First-principles data

B3LYP gives WMoTe4 in P-6m2 a calculated bandgap of 1.49 eV. HSE06@PBE predicts that cubic lead hafnate has a calculated bandgap of 3.53 eV. Experimentally, PbHfO3 (perovskite, Pbam) has a band gap of 3.4 eV (optical measurement).